crystal  symmetry  system  functional  cell volume per atom [Å^3/atom]  lab value
tetragonal Sn3Si  P-4m2, no. 115  biaxially strained by -1.5% in the (100) plane  PBE+SOC  31.9  -
tetragonal GeSb2Se4  I-4m2, no. 119  under 1.5 GPa  DFT-PBE  25.9  -
TiNb2CN2  P3m1  -  PET-OMAD-S (machine-learned potential)  10.3  -
La3FeAl2O9  P4/mmm  at 8 GPa  DFT-PBEsol  10.5  -
trigonal ZrMoN2  P-3m1, no. 164  biaxially strained by +1.5% in the (11-20) plane  DFT-PBE  11.4  -
Ti3MoSi3Ge  Pmm2  -  PET-MAD-S 1.6 (machine-learned potential)  14.8  -
monoclinic BaCaMg4As4  P2/m, no. 10  -  rSCAN  25.2  -
monoclinic K2BaSnO4  C2/m, no. 12  biaxially strained by +3.6% in the (100) plane  SevenNet-l3i5+D3(BJ) (machine-learned potential)  18.4  -
orthorhombic Al4P2AsSb  Pmm2, no. 25  -  DFT-PBE  23.7  -
trigonal Te  P3_121, no. 152  biaxially strained by -3% in the (0001) plane  PET-OMat-S+D3(BJ) (machine-learned potential)  32.1  unstrained Te (P3121): volume = 34.00 Å³/atom (diffraction)
trigonal Ga2AlP2N  P3m1, no. 156  biaxially strained by -1.5% in the (11-20) plane  DFT-PBEsol  16.7  -
rhombohedral IrNi3Si4  R3, no. 146  -  PET-OMat-S (machine-learned potential)  12.0  -
monoclinic ZnI2O6  P2_1, no. 4  biaxially strained by -1.5% in the (001) plane  PET-MAD-S 1.6 (machine-learned potential)  14.3  -
PdAuAg6  P4/mmm  -1.6% biaxial strain in the (001) plane  MACE-MPA-0 (machine-learned potential)  17.4  -
rhombohedral Sb  R-3m, no. 166  -  MS2  29.4  volume = 29.96 Å³/atom (4 K, diffraction)
In4B4As3Sb5  Pmm2  -  PET-OMat-S (machine-learned potential)  24.2  -
tetragonal BaCu2S2  I4/mmm, no. 139  -  AM05  18.4  BaCu2S2 (Pnma): volume = 19.51 Å³/atom (diffraction)
hexagonal CoCu  P6_3/mmc, no. 194  [1-100] axis strained uniaxially by +0.8%  MACE-MPA-0 (machine-learned potential)  11.5  -
trigonal PbGe2Se3  P-3m1, no. 164  biaxially strained by -0.8% in the (0001) plane  DFT (LDA)  22.7  -
trigonal Al5GaN6  P31m, no. 157  [0001] axis strained uniaxially by -1.5%  DFT-PBEsol  10.5  -
monoclinic SnSSe  C2/m, no. 12  -  PBE+D3(BJ)  24.1  -
MnFeCoNi5  Pmm2  -  PET-OMat-S (machine-learned potential)  11.1  -
cubic MgCdGa4O8  F-43m, no. 216  -  WC  11.0  -
trigonal Si2SnGe  P31m, no. 157  biaxially strained by -2% in the (0001) plane  DFT-r2SCAN  23.3  -